Calculated properties

Compound	Space group	Case	Functional	Remark	Result	measured
AlB2-type YB2	P6/mmm	pressurized to 12 GPa	PET-OMAD-S (machine-learned potential)	-	bulk modulus 195 GPa	-
zinc-blende AlP	-	+3.6% [110]/[001] shear strain	DFT (PBEsol)	-	mean distance to the nearest neighbour 2.354 Å; shortest distance from P to its first shell of neighbours 2.354 Å; longest distance from P to its first shell of neighbours 2.384 Å	-
T2-MgAl2C2	P-3m1	at 8 GPa	DFT (PBEsol)	-	lowest optical phonon at the zone centre (negative if imaginary) 255.8 cm⁻¹; mean lattice thermal conductivity at 300 K 24.27 W/(m K); lattice thermal conductivity across the c axis at 300 K 26.28 W/(m K); lattice thermal conductivity along the c axis at 300 K 20.25 W/(m K); mean lattice thermal conductivity at 300 K with a single isotope of each element 25.12 W/(m K)	-
NaCl-type HfC	-	-	DFT (r2SCAN)	-	electron-phonon coupling constant λ 0.190; electrons' mean free path at 300 K 24.59 nm	-
LuAl2	Fd-3m	on the lattice of LaAl2	DFT (r2SCAN)	-	density of states within about 0.2 eV of the Fermi level 0.555 states/eV per atom	-
AlBP2	P-4m2	-	DFT (PBEsol)	-	lowest optical phonon at the zone centre (negative if imaginary) 178.6 cm⁻¹; mean lattice thermal conductivity at 300 K 85.57 W/(m K); lattice thermal conductivity across the c axis at 300 K 92.13 W/(m K); lattice thermal conductivity along the c axis at 300 K 72.45 W/(m K); mean lattice thermal conductivity at 300 K with a single isotope of each element 86.80 W/(m K)	-
antiperovskite Sc3InC	Pm-3m	-	DFT (PBE)	doubtful	density of states within about 0.2 eV of the Fermi level 0.150 states/eV per atom	-
MoAl2	P6/mmm	-	DFT (PBE)	doubtful	mean Fermi velocity 3.922 10⁵ m/s	-
HgZnS2	P3m1	-	PET-OMAD-S (machine-learned potential)	-	elastic constant C44 20.14 GPa; Poisson's ratio (Hill average) 0.347; longitudinal speed of sound in a polycrystal 3.900 km/s; transverse speed of sound in a polycrystal 1.887 km/s; elastic Debye temperature 225.0 K	-
TiSiC2	P-4m2	-3% equibiaxial strain in (110), other strain components zero	GW (G0W0@PBE)	-	calculated smallest direct gap 0.715 eV	-
MoVC	P3m1	using the TaVC cell parameters	DFT (PBEsol)	-	phonon-limited resistivity at 300 K 13.5 μΩ cm	-
alpha-Mg	-	+3% isotropic strain within the (0001) plane	MEAM (force field)	-	volume 24.1 Å³/atom	unstrained Mg (P63/mmc): volume 23.79 Å³/atom (diffraction)